First-principles data

Compound, Symmetry, expt., Functional, Volume [Å³/atom]
Cd4Ta2O9, P-3c1, -, r2SCAN, 13.0
Sr₃Y₂Sb₄, P-3m1, -, r2SCAN, 38.3
Ca₂SmMgN₃, P4/mmm, -, r2SCAN, 16.6
Cs₆CdBr₆Cl₂, Fm-3m, -, r2SCAN+rVV10, 45.8
CuAl2-type Mo₂B, -, volume = 12.15 Å³/atom (diffraction), r2SCAN, 12.1
Cu₂O(SeO₄), C2/m, -, r2SCAN+U, 12.7
Fe₇Al₈, P4/mmm, -, PBEsol, 12.2
Li₃Fe₄As₃P, P4mm, -, r2SCAN, 16.2